{"compound": "In4Al2NAs5", "space_group": "P3m1", "system": "-3% biaxial strain in the (0001) plane", "method": "PBE0", "remark": "doubtful: the run may have ended in a false, metastable or unconverged electronic or spin state", "calculated smallest direct gap [eV]": 0.581}
{"compound": "Re5Ga", "space_group": "Cmmm", "method": "MACE-MPA-0 (machine-learned potential)", "shear modulus (Hill average) [GPa]": 37.94, "Young's modulus (Hill average) [GPa]": 108.6, "Poisson's ratio (Hill average)": 0.431, "longitudinal speed of sound in a polycrystal [km/s]": 4.131, "transverse speed of sound in a polycrystal [km/s]": 1.436, "elastic Debye temperature [K]": 196.8}
{"compound": "Ag5Zn3", "space_group": "P2/m", "method": "MACE-MPA-0 (machine-learned potential)", "shear modulus (Hill average) [GPa]": 18.69, "Young's modulus (Hill average) [GPa]": 51.93, "Poisson's ratio (Hill average)": 0.389, "longitudinal speed of sound in a polycrystal [km/s]": 3.356, "transverse speed of sound in a polycrystal [km/s]": 1.430, "elastic Debye temperature [K]": 188.3}
{"compound": "ordered Hg0.4Zn0.6Te", "space_group": "I-4m2, tetragonal", "system": "under biaxial strain of -3% in the (001) plane", "method": "DFT (PBEsol)", "volume [Å³ per atom]": 29.8}
{"compound": "ε-FeSi", "space_group": "P213", "system": "-4.5% biaxial strain in the (110) plane", "method": "N12", "onset of strong absorption (10 per μm) [eV]": 0.245, "reflectance at 589 nm [%]": 48.16, "refractive index at 589 nm": 3.872, "extinction coefficient at 589 nm": 2.479, "refractive index at 193 nm": 2.840, "extinction coefficient at 193 nm": 2.380}
{"compound": "Nb3VS8", "space_group": "P-6m2, hexagonal", "method": "r²SCAN+rVV10", "density of states within about 0.4 eV of the Fermi level [states/eV per atom]": 0.384, "spin polarisation near the Fermi level [%]": -34.24, "largest spin moment on one atom [μB]": 1.077}
{"compound": "purple plague (AuAl2)", "method": "DFT (PBEsol)", "elastic constant C44 [GPa]": 53.01, "Poisson's ratio (Hill average)": 0.339, "longitudinal speed of sound in a polycrystal [km/s]": 4.713, "transverse speed of sound in a polycrystal [km/s]": 2.329, "elastic Debye temperature [K]": 297.0, "experiment": "Debye temperature = 192 K (from 197Au recoil-free fraction, Mössbauer recoil-free fraction)"}
{"compound": "CsCrP2S7", "space_group": "C2, monoclinic", "method": "DFT (r2SCAN)", "volume [Å³ per atom]": 26.1, "experiment": "volume = 24.93 Å³/atom (290 K, diffraction)"}
{"compound": "As4SnS8", "space_group": "F-43m, cubic", "system": "under an applied pressure of 4.5 GPa", "method": "PET-OMAD-S (machine-learned potential)", "volume [Å³ per atom]": 21.2}
{"compound": "YGe2", "space_group": "Cmcm, orthorhombic", "system": "constrained to the YSi2 lattice", "method": "DFT (LDA)", "density of states within about 0.2 eV of the Fermi level [states/eV per atom]": 0.431}
{"compound": "Y5AuIn4", "space_group": "P4/mmm", "method": "hybrid DFT (HSE06)", "calculated band gap [eV]": 0.00}
{"compound": "RbAuS2", "space_group": "Cmcm", "method": "DFT (LDA)", "remark": "doubtful", "hole mass (harmonic mean over directions) [m_e]": 1.165}
{"compound": "Sr3Ag2Zn2Sb4", "space_group": "P-3m1, trigonal", "method": "PET-OMAD-S (machine-learned potential)", "volume [Å³ per atom]": 27.1}
{"compound": "Ga3Al5PAs7", "space_group": "Pm", "system": "-0.8% uniaxial strain along [001]", "method": "GFN1-xTB (tight binding)", "energy relative to the unstrained cell [meV/atom]": 0.423, "uniaxial stress, positive in tension [GPa]": -0.761}
{"compound": "LaCo", "space_group": "P63/mmc, hexagonal", "system": "+1% biaxial (0001) strain at constant perpendicular cell length", "method": "DFT (PBEsol)", "mean distance to the nearest neighbour [Å]": 2.616, "shortest distance from Co to its first shell of neighbours [Å]": 2.282, "longest distance from Co to its first shell of neighbours [Å]": 2.282}
{"compound": "InGaSSe", "space_group": "R3m, rhombohedral", "method": "DFT (LDA)", "calculated band gap [eV]": 0.41}